Calculated properties

BaIrF$_{6}$ in R-3m
functional: AM05+SOC
calculated E$_{g}$: 0.37 eV

Ni$_{2}$Ge in P6$_{3}$/mmc, biaxially strained by +0.5% in the (11-20) plane
functional: LDA
calculated E$_{g}$: 0.00 eV

InNi$_{2}$Si$_{2}$ in I4/mmm
functional: HSE06
calculated E$_{g}$: 0.00 eV

AlBN2 in Pm, +2.4% biaxial strain in the (100) plane
functional: DD-PBE0
calculated E$_{g}$: 3.18 eV

CGe$_{2}$Si$_{5}$ in I-42m
functional: rSCAN
calculated E$_{g}$: 0.41 eV

KHg$_{2}$BSe$_{2}$S$_{2}$ in Pmn2$_{1}$, at the lattice parameters of AgHg$_{2}$BSe$_{2}$S$_{2}$
functional: PBEsol+D3(BJ)
calculated E$_{g}$: 0.66 eV

LaCuO3 in R-3c, -1% biaxial strain in the (10-10) plane
functional: r²SCAN
calculated E$_{g}$: 0.00 eV

Al$_{2}$CO in I-42d
functional: AM05
calculated E$_{g}$: 1.78 eV

ordered Mg$_{0.75}$Hg$_{0.25}$Se in P-43m, biaxially strained by +1.6% in the (111) plane
functional: PBEsol+D3
calculated E$_{g}$: 1.19 eV

rock-salt BaSe in Fm-3m
functional: GW (G0W0@r2SCAN)
calculated E$_{g}$: 3.30 eV
experimental value: band gap = 3.58 eV

Rh$_{3}$CuNi$_{4}$ in P4/mmm, at the lattice parameters of Rh$_{3}$CuAl$_{4}$
functional: LDA
calculated E$_{g}$: 0.00 eV

RuSi in C2/m
functional: HSE12s
calculated E$_{g}$: 0.00 eV
experimental value: RuSi (P213): band gap = 0.26 eV (electrical transport)

Cs$_{2}$TiBr$_{4}$Cl$_{2}$ in I4/mmm
functional: HSE12s
calculated E$_{g}$: 2.81 eV

Zr2NiS4 in Cm
functional: TPSSh
calculated E$_{g}$: 0.60 eV

MgBiSbF$_{8}$ in Cm
functional: LDA
calculated E$_{g}$: 4.01 eV

Ca$_{2}$Mg$_{2}$AsSe$_{2}$Cl in Imm2
functional: PBEsol
calculated E$_{g}$: 1.52 eV

MgSnAsSb in R3m
functional: PBEsol
remark: doubtful: the gap is so narrow that the bands may be crossed or inverted
calculated E$_{g}$: 0.11 eV

MnTe in Cmc2$_{1}$
functional: r2SCANh
calculated E$_{g}$: 2.94 eV
experimental value: MnTe (NiAs type, P63/mmc): band gap = 1.27 eV

YZrP$_{2}$ in R-3m
functional: TM
calculated E$_{g}$: 0.00 eV

MgZn4SeTe4 in Imm2
functional: HLE17
calculated E$_{g}$: 2.02 eV

ordered In$_{0.5}$Ga$_{0.5}$TeI in P1
functional: HSE06+D3(BJ)
calculated E$_{g}$: 1.61 eV

Ga$_{4}$TeS$_{3}$H$_{4}$ in P1
functional: HISS
calculated E$_{g}$: 2.52 eV

Hf2ZrGeO8 in I-4
functional: PBEsol
calculated E$_{g}$: 4.27 eV

OsRu3Se8 in R-3
functional: LDA
calculated E$_{g}$: 0.16 eV